First-principles data

Task: estimate the SCAN result for MgNi2Al (P63/mmc, hexagonal).
Answer: formation energy -0.4 eV/atom

Q: What does DFT-r2SCAN give for BaYPb (I4/mmm, tetragonal)?
A: The formation energy is -0.7 eV/atom.

Task: estimate the DFT-r2SCAN result for BiTe (P4/mmm).
Answer: formation energy 0.0 eV/atom
Measurements on BiTe (P-3m1) find a formation enthalpy of -34 kJ/mol, or -0.1762 eV/atom (298 K, EMF of concentration cells).

Task: estimate the AM05 result for SrMn7O12 (Im-3, cubic) (remark: doubtful: it includes the strain energy of another functional's geometry).
Answer: formation energy -1.7 eV/atom

Task: estimate the PET-OMAD-S (machine-learned potential) result for Cd2Ga2Sn3 (C2/c, monoclinic) (P-1 order with 75% unlike pairs).
Answer: formation energy 0.1 eV/atom

Task: estimate the PET-MAD-S 1.6 (machine-learned potential) result for Ti2Rh3 (Immm).
Answer: formation energy -0.8 eV/atom

Task: estimate the SevenNet-l3i5 (machine-learned potential) result for Ba3SeO6 (R-3).
Answer: formation energy -2.0 eV/atom

Q: What does DFT-PBEsol give for Cd5HgS4Se2 (P3m1, trigonal)?
A: The formation energy is -0.5 eV/atom.

Q: What does DFT-PBEsol give for Hf2Ti2Ge3 (C2/m, monoclinic)?
A: The formation energy is -0.5 eV/atom.

Q: What does DFT-PBEsol give for Ba8Te3SeH8 (C2/m)?
A: The formation energy is -1.1 eV/atom.

Task: estimate the MACE-MPA-0 (machine-learned potential) result for Nb7Pb (I4/mmm, tetragonal).
Answer: formation energy 0.1 eV/atom

Q: What does PET-OMat-S (machine-learned potential) give for In4B3N6P (R3m, rhombohedral)?
A: The formation energy is 0.1 eV/atom.

Task: estimate the MACE-MPA-0+D3(BJ) (machine-learned potential) result for AlInSi2S6 (P312).
Answer: formation energy -0.8 eV/atom

Task: estimate the RPA@PBEsol result for Mn2HgC (R-3m) (remark: doubtful: it includes the strain energy of another functional's geometry).
Answer: formation energy 0.0 eV/atom

Q: What does rVV10 give for C4H5NO4Te (P-1)?
A: The formation energy is -0.4 eV/atom.

Q: What does DFT-PBEsol give for MgScZn (P4/nmm, tetragonal)?
A: The formation energy is -0.2 eV/atom.

Task: estimate the optPBE-vdW result for Ag2CdSiTe4 (Aem2, orthorhombic) (remark: doubtful: it includes the strain energy of another functional's geometry).
Answer: formation energy -0.1 eV/atom

Q: What does PET-OMAD-S+D3(BJ) (machine-learned potential) give for ordered Ga0.5Al0.5S (P-6m2, hexagonal)?
A: The formation energy is -0.8 eV/atom.

Task: estimate the DFT-PBEsol result for InGaSc5Sb7 (R3m, rhombohedral).
Answer: formation energy -0.3 eV/atom

Q: What does rev-vdW-DF2 give for HfSnTe4 (C2/m)?
A: The formation energy is -0.4 eV/atom.

Task: estimate the DFT-PBEsol result for NiAg2Mn2O6 (R3, rhombohedral).
Answer: formation energy -1.1 eV/atom

Task: estimate the DFT (LDA) result for BeCdHgSe3 (P3m1).
Answer: formation energy -0.4 eV/atom

Task: estimate the DFT (LDA) result for Al2SnSi3O11 (P1, triclinic) (remark: doubtful: it includes the strain energy of another functional's geometry).
Answer: formation energy -2.8 eV/atom

Q: What does DFT-PBEsol give for CaAg2GeSSe3 (P1, triclinic)?
A: The formation energy is -0.6 eV/atom.